First-principles data

Ni1 O4 P1 in I41md, tetragonal / DFT-HSE06 / magnetization M: 0.17 μ_B/atom
Ti2Co3Al in P4/mmm / DFT-r2SCAN / magnetization M: 0.36 μ_B/atom
Ag1 Co1 I4 in C2, monoclinic / DFT-PBEsol / magnetization M: 0.00 μ_B/atom
Fe3 Ge4 Ti1 Y2 in C222, orthorhombic, in the unit cell of Y2MnFe3Ge4 / DFT-PBEsol / magnetization M: 0.28 μ_B/atom
Co2 Hf1 In2 Ir2 Zr1 in P-4m2, tetragonal, under biaxial strain of -2.4% in the (001) plane / DFT-r2SCAN / magnetization M: 0.26 μ_B/atom
Co5 Ga1 in Cmmm, orthorhombic, ferromagnetic configuration / DFT-PBEsol / magnetization M: 1.12 μ_B/atom
Heusler NbCo2Al in Fm-3m, cubic / LDA+SOC / magnetization M: 0.43 μ_B/atom; vs experiment: saturation moment per atom 0.3375 μB
Mn3Cr5Fe3Si5 in R3m / DFT-PBEsol (remark: doubtful) / magnetization M: 0.01 μ_B/atom
Co1 Ir1 Nb2 in R-3m, rhombohedral / HSE12s / magnetization M: 0.22 μ_B/atom
Co1 Na2 S2 in Ibam, orthorhombic / DFT-PBEsol / magnetization M: 0.59 μ_B/atom
Cr3 Sn2 Te8 in C2/m, monoclinic / DFT-r2SCAN / magnetization M: 0.63 μ_B/atom
Cu1 Ni5 in P-6m2, hexagonal, under biaxial strain of -0.75% in the (0001) plane / DFT (LDA) / magnetization M: 0.43 μ_B/atom